crystal & space group & system & experiment & method & result \\
\hline
TiNBr & R$\bar{3}$m & - & - & r2SCAN+rVV10 & computed E$_{g}$ (direct) 1.446 eV \\
PbAl2HfO6 & Amm2 & - & - & DFT (r2SCAN) & computed E$_{g}$ (direct) 3.975 eV \\
MoO$_{3}$ & Cmcm & -2% uniaxial deformation along [100] & MoO3 (orthorhombic alpha-MoO3, Pnma): smallest direct gap 3.2 eV (nanostructure, diffuse reflectance spectroscopy) & evGW@r2SCAN & computed E$_{g}$ (direct) 1.955 eV \\
La2YIn3S6 & C2/m & - & - & hybrid DFT (HSE06) & computed E$_{g}$ (direct) 2.258 eV; harmonic average of the effective mass of holes over crystal directions 0.331 m₀ \\